First-principles data

compound, space group, functional, remark, E_f [eV atom⁻¹], measured
FeCo2PdNi4, "P-4m2, tetragonal", r2SCAN+rVV10, doubtful: it includes the strain energy of another functional's geometry, 0.0, -
SrSc2NbO6, "R32, rhombohedral", MS2, doubtful: it includes the strain energy of another functional's geometry, -3.0, -
Co2GeSi, P21, PBEsol, -, -0.5, -
Cs2PbSnI6, "P4/m, tetragonal", LDA, -, -1.3, -
In2Al2PAs3, Pmm2, PET-MAD-S 1.6 (machine-learned potential), -, -0.5, -
Pr3Ni20Ge6, Fm-3m, PBE, -, -0.2, -
potassium dichloroargentate (KAgCl2), "P4/mmm, tetragonal", WC, doubtful: it includes the strain energy of another functional's geometry, -1.1, -
HfTaN2, "P-6m2, hexagonal", PBE, -, -1.3, -
bismuth monotelluride (BiTe), "F-43m, cubic", PET-MAD-S 1.6 (machine-learned potential), doubtful: it includes the strain energy of another functional's geometry, 0.3, "BiTe (P-3m1): formation enthalpy = -34 kJ/mol, or -0.1762 eV/atom (298 K, EMF of concentration cells)"
Cd4MnTe5, "Imm2, orthorhombic", PBE, -, -0.4, -
CdIn2SnO6, P-3m1, MACE-MPA-0+D3(BJ) (machine-learned potential), -, -1.6, -
HfNbSe4, "C2/m, monoclinic", optB86b-vdW, doubtful: it includes the strain energy of another functional's geometry, -1.1, -
yttrium monotelluride (YTe), "F-43m, cubic", revPBE, -, -0.9, -
HfTa2WC4, "R3m, rhombohedral", PET-MAD-S 1.6 (machine-learned potential), -, -0.6, -
VCo3N, "Pm-3m, cubic", revPBE, doubtful: it includes the strain energy of another functional's geometry, 0.0, -
GeBi2Se2Te2, "R-3m, rhombohedral", SevenNet-l3i5 (machine-learned potential), doubtful: it relaxed to a cell whose proportions differ from the given one's by over 8%, -0.1, -